{"compound": "fcc tungsten", "method": "DFT (r2SCAN)", "volume per atom [Å³/atom]": 16.2, "experiment": "W (Im-3m): volume 15.85 Å³/atom (diffraction)"}
{"compound": "rock-salt ZrN", "space_group": "Fm-3m", "system": "+1.6% biaxial strain in the (001) plane", "method": "DFT (PBEsol)", "volume per atom [Å³/atom]": 12.1, "experiment": "unstrained ZrN (Fm-3m): volume 11.99 Å³/atom (diffraction)"}